Task: estimate the DFT (PBEsol) result for Hf3Zr (space group Pmm2).
Answer: atomic volume 21.8 Å³ per atom

Task: estimate the PBE+D4 result for BaK3 (space group Fm-3m).
Answer: lowest optical-branch frequency at the BZ center (negative for an imaginary mode) 58.74 cm⁻¹

Q: What does SevenNet-l3i5 (machine-learned potential) give for Cu4Ga3InO8 (space group P-3m1)?
A: The stiffness matrix element C44 is 28.70 GPa.

Task: estimate the WC result for GaIn2Lu (space group P4/mmm) (+1.6% uniaxial strain along [100]).
Answer: DOS near EF (about ±0.2 eV) 0.395 states/eV per atom and average electron speed at the Fermi level 7.481 10⁵ m/s

Task: estimate the GFN1-xTB (tight binding) result for 15R-SiC (space group R3m) (+2.4% biaxial strain in the (0001) plane).
Answer: effective mass of electrons 0.57 m_0
Experimentally, unstrained SiC (15R, R3m) has an electron mass of 1 m_e.

Task: estimate the DFT (PBE) result for CdMnTe2 (space group R3m) (-2.25% uniaxial strain along [11-20]) (remark: not the ground state).
Answer: highest spin magnetic moment among all atomic sites 4.299 μB, total energy per atom referenced to zero strain 1.984 meV per atom and longitudinal stress in uniaxial tension (+) or compression (−) -0.819 GPa

Task: estimate the PW91 result for HgSeSnTe (space group Pmm2) (-2% uniaxial strain along [001]).
Answer: calculated band-gap energy 0.00 eV

Task: estimate the DFT (PBEsol) result for LaY (space group R-3m) (at 4 GPa).
Answer: DOS near EF (about ±0.2 eV) 1.056 states/eV per atom and H − H(P-6m2) -56.14 meV per atom

Task: estimate the LAK result for O5PTa (space group C2/c) (on the lattice of VPO5).
Answer: effective mass of electrons 0.94 m_0

Q: What does PBE0@PBE give for diamond cubic Si (space group Fd-3m)?
A: The calculated direct band gap is 3.913 eV.
Experimentally, it has a smallest direct gap of 3.4 eV (300 K).

Q: What does r2SCAN meta-GGA give for niccolite (nickel arsenide) (started as P63/mmc)?
A: The atomic volume is 14.1 Å³ per atom.
In the lab, it shows a volume of 14.07 Å³/atom (diffraction).

Q: What does DFT-LDA give for K2HgF4 (space group I4/mmm)?
A: The ΔEf is -2.32 eV/atom.